Computed values

Crystal; Symmetry; Theory; Remark; ΔEf [eV atom⁻¹]; lab value
NaCaAlH6; F-43m; HSE06 hybrid DFT; doubtful: it includes the strain energy of another functional's geometry; -0.30; -
RbAgPtF₆; P312, No. 149; rev-vdW-DF2; -; -1.72; -
PbCd₄Te₅; Imm2, No. 44; DFT-LDA; -; -0.29; -
Ag₃HF₂; P3̄m1, No. 164; r2SCAN meta-GGA; -; -0.72; -
Pt₃Mg; Cmmm, No. 65; r2SCAN-L; -; -0.54; Pt3Mg (Pm-3m): formation enthalpy = -178 kJ/mol (powder, 298 K, solution calorimetry in tin)
NbZn₆Sn; P4/mmm, No. 123; MACE-MPA-0 (machine-learned potential); -; 0.04; -
Ba₂Ir₂CoRhB₄; C222, No. 21; r2SCAN+rVV10; -; -0.49; -
ordered Ga₀.₅Al₀.₅P; P2₁/m, No. 11; PET-MAD-S 1.6+D3(BJ) (machine-learned potential); -; -0.41; -
Y2ZnSb; Amm2; DFT-LDA; -; -0.78; -
ScAl2N3; I-4m2; r2SCAN meta-GGA; -; -1.65; -
ScTaTiFe₃; I4/mmm, No. 139; PET-OMat-S (machine-learned potential); -; -0.28; -
ordered TaW₀.₅Mo₀.₅N₂; P3m1, No. 156; SCAN; doubtful: it includes the strain energy of another functional's geometry; -0.73; -